Computed values

* ZnSe (zinc monoselenide) (space group P6_3/mmc): PW91 volume 19.4 Å³ per atom [lab value: ZnSe (F-43m): volume 22.55 Å³/atom (diffraction)]
* NiAgIr2 (space group P4/mmm): DFT (r2SCAN) (remark: without LO-TO splitting) highest phonon wavenumber at q = 0 (without LO–TO splitting) 234 1/cm
* BeZnS2 (space group P3m1), biaxially strained by +3% in the (0001) plane: DFT-PBEsol lattice parameter a 3.702 angstrom, c-axis length 5.873 angstrom, theoretical density 3.301 g/cm3, mean nearest-neighbor separation 2.177 angstrom, min. Zn–1NN distance 2.300 angstrom, maximum distance from Zn to its first-shell neighbors 2.313 angstrom
* Ti2Ag (space group I4/mmm), -1.5% biaxial strain in the (001) plane: DFT-PBEsol (remark: doubtful) maximum distance from Ti to its first-shell neighbors 2.901 angstrom
* Li2CN2 (dilithium cyanamide) (space group I4/mmm), under uniaxial strain of +2% in the [001] direction, other dimensions fixed: GW (G0W0 from PBEsol) computed minimum direct energy gap 5.954 eV
* zinc blende ZnS, biaxially strained by -3% in the (001) plane: PET-OMAD-S (machine-learned potential) volume 18.7 Å³ per atom [lab value: unstrained ZnS (F-43m): volume 19.78 Å³/atom (diffraction)]
* zinc-blende BP (space group F-43m), +2.4% biaxial strain in the (001) plane, other dimensions held: PBEsol+D3(BJ) electron effective mass 0.31 m0 [lab value: unstrained BP (zincblende, F-43m): electron mass 0.67 m_e (300 K)]
* cristobalite-type BAsO4 (space group I-4): DFT (r2SCAN) (remark: doubtful) direction-averaged hole mass mh (harmonic mean) 2.132 m0
* TaRuRhAl (space group P4mm): DFT-PBEsol volume 14.4 Å³ per atom
* bcc elemental lithium, biaxially strained by -3% in the (001) plane: WC computed Eg 0.00 eV [lab value: unstrained Li (bcc, Im-3m): band gap 0 eV (a metal, no gap)]
* WSiC2 (space group P6_3mc): PET-OMAD-S (machine-learned potential) elastic stiffness c44 48.33 GPa, Voigt-Reuss-Hill Poisson ratio ν_VRH 0.346, polycrystalline longitudinal sound velocity 6.207 km s⁻¹, transverse wave speed cT in a polycrystalline solid 3.011 km s⁻¹, Debye temperature (elastic) 446.2 K
* Ta2VWC2 (space group P3m1): DFT-PBEsol E_f -0.49 eV/atom